Calculated properties

Compound & Space group & Theory & Average volume per atom [Å^3/atom] & measured \\
\hline
CuAl6Si2 & P-62m & rVV10 & 16 & - \\
SnIr & Cmcm & PBEsol & 19 & SnIr (P63/mmc): volume = 19.05 Å³/atom (diffraction) \\
SnCsSb & P3m1 & PBEsol+D3 & 39 & - \\
IrCsS2 & R-3m & r²SCAN & 26 & - \\